First-principles data

1. CoTi in Pm3̄m: PBEsol on rescaled r2SCAN geometries (remark: run without spin, though r2SCAN and PBEsol would make the crystal ferromagnetic) formation energy from the elements -0.4 eV atom⁻¹; vs observed: formation enthalpy -82.6 kJ/mol (298 K, direct synthesis calorimetry)
2. α-cristobalite SiO₂(101) surface with 4.9 single silanol groups per nm², band of the O-H stretch of weakly hydrogen-bonded OH bonded to Si (one mode per cell) at the reacting site before the step O-Ru(EtCp)* + N2H4 → O-Ru(NHNH2)* + EtCpH (earlier: Ru(EtCp)(dmpd) binds at O-H and loses dmpd as Hdmpd; dmpd = 2,4-dimethylpentadienyl), 1.6 nm² per periodic cell: r2SCAN+rVV10 (remark: such values missed their lab check in r2SCAN+rVV10) band position (harmonic approximation) 3684 cm⁻¹, ν̃_harm with H replaced by ²H 2683 cm⁻¹